| compound | space group | case | functional | calculated band gap [eV] | observed |
|---|---|---|---|---|---|
| CsSbF6 | R-3, rhombohedral | (11-20)-oriented surface, 7.6 Å film | optB88-vdW | 4.44 | - |
| CuPt-ordered Ga2PAs | R3m | (11-20) surface, 7.8 Å film | HSE06@PBE | 1.71 | bulk Ga2PAs (alloy, F-43m): band gap 2.0 eV (300 K) |